Calculations on C14H10CdN6S2 (space group P-1) with r2SCAN+rVV10 yield a volume of 11.4 Å³ per atom. As measured, it has a volume of 12.09 Å³/atom (294 K, diffraction). Calculations on PbCs6S4 (space group P6_3mc, hexagonal) with r2SCAN+rVV10 yield a volume of 39.4 Å³ per atom. With DFT-r2SCAN, we obtain for Ni14RhAu (space group Amm2) a volume of 11.3 Å³ per atom. With DFT-r2SCAN, we obtain for Y8As3PS4 (space group R-3m) a volume of 22.7 Å³ per atom. Calculations on Y6CTe3Se2 (space group C2/m, monoclinic) with r2SCAN+rVV10 yield a volume of 25.0 Å³ per atom. Calculations on C4H7BrINS2 (space group Cc, monoclinic) with r2SCAN+rVV10 yield a volume of 13.8 Å³ per atom. When it is measured, the volume is 14.56 Å³/atom (293 K, diffraction). Calculations on Ga2Ir2NiCoTi2 (space group P-4m2, tetragonal) with DFT-r2SCAN yield a volume of 13.5 Å³ per atom. With DFT-r2SCAN, we obtain for V3TaC (space group Pnma, orthorhombic) a volume of 12.1 Å³ per atom. With DFT-r2SCAN, we obtain for SnPt4Sc5 (space group P4/mmm, tetragonal) a volume of 18.8 Å³ per atom. Calculations on C5H10CuO6 (space group P2_1, monoclinic) with r2SCAN+rVV10 yield a volume of 8.2 Å³ per atom. Experiment gives it a volume of 8.63 Å³/atom (294 K, diffraction). Calculations on Cr4NbHf (space group F-43m, cubic) with DFT-r2SCAN yield a volume of 14.2 Å³ per atom. With r2SCAN+rVV10, we obtain for ZnSr2AsP (space group P2_1/m, monoclinic) a volume of 27.4 Å³ per atom. Calculations on TlPdY (space group P-62m, hexagonal) with DFT-r2SCAN yield a volume of 22.1 Å³ per atom. In experiments on it, the volume is 21.67 Å³/atom (diffraction). Calculations on Co10NbB3 (space group Fm-3m, cubic) with DFT-r2SCAN yield a volume of 10.1 Å³ per atom. With DFT-r2SCAN, we obtain for Hf6RhSn2 (space group P-62m) a volume of 21.1 Å³ per atom. With r2SCAN+rVV10, we obtain for K4HgAs2 (space group R-3m) a volume of 37.2 Å³ per atom. Experiment gives K4HgAs2 (R-3m) a volume of 37.93 Å³/atom (diffraction).